Calculated properties

r2SCAN predicts that MnTiF$_{6}$ (P$\bar{1}$, #2) ((010)-plane biaxial strain: -2%) (remark: doubtful) has a hole effective mass m$_{h}$* harmonically averaged over directions of 2.118 m_0.
PBEsol predicts that PbTi$_{2}$GeO$_{6}$ (Fm$\bar{3}$m, #225) (under 8 GPa pressure) has a mean atomic volume of 11.3 Å³/atom.
GFN1-xTB (tight binding) predicts that Pb$_{4}$SnSe$_{3}$Te$_{2}$ (I4mm, #107) has a lowest optical phonon frequency at Γ (imaginary shown as negative) of -56.83 cm-1.
r2SCAN+D3(BJ) predicts that SrBr$_{2}$ (R$\bar{3}$m, #166) has a mean atomic volume of 36.5 Å³/atom. Experimentally, SrBr2 (P4/n) has a volume of 32.08 Å³/atom (diffraction).
MS0 predicts that C$_{4}$H$_{9}$Sb$_{7}$ (P2$_{1}$/m, #11) (remark: doubtful: it includes the strain energy of another functional's geometry) has a formation energy from the elements of 0.26 eV/atom.
GLLB-SC predicts that n-butane (C$_{4}$H$_{10}$) (under 1 GPa pressure) (remark: doubtful) has a hole effective mass m$_{h}$* harmonically averaged over directions of 4.453 m_0.
r2SCAN gives AuCu2GaS4 (I-42m) (-1% biaxial strain in the (001) plane) a lattice strain perpendicular to the (001) planes of 1.494 %.
r2SCAN gives Sr$_{2}$Cu$_{2}$TiSe$_{5}$ (C2/m, #12) a ⟨d⟩ from the Ti site to its 6 NNs of 2.663 Å.
PBEsol predicts that MgCdHg$_{2}$Se$_{4}$ (I$\bar{4}$2m, #121) ((110)-plane biaxial strain: +3%) has a mean atomic volume of 28.9 Å³/atom.
MACE-MPA-0 (machine-learned potential) gives CuGa$_{3}$As$_{2}$Se$_{2}$ (P$\bar{4}$m2, #115) a shear modulus (VRH average) of 28.56 GPa, an isotropic Young's modulus in the Voigt–Reuss–Hill (VRH) scheme of 73.93 GPa, an elastic constant C$_{11}$ of 108.5 GPa, an elastic constant C$_{12}$ of 26.16 GPa, an elastic constant C$_{13}$ of 47.97 GPa and an elastic constant C$_{33}$ of 78.34 GPa.
PET-OMat-S+D3(BJ) (machine-learned potential) predicts that C$_{6}$H$_{14}$O$_{5}$ (C2, #5) has a lowest optical phonon frequency at Γ (imaginary shown as negative) of 100.8 cm-1.
HSE06 gives NaNbS$_{2}$ (P$\bar{6}$m2, #187) ((0001)-plane biaxial strain: -2%) a calculated minimum direct band gap of 2.129 eV, a hole effective mass m$_{h}$* harmonically averaged over directions of 0.639 m_0, a strain energy of 9.962 meV/atom and a mean in-plane stress σ$_{∥}$ (positive = tensile) of -4.628 GPa.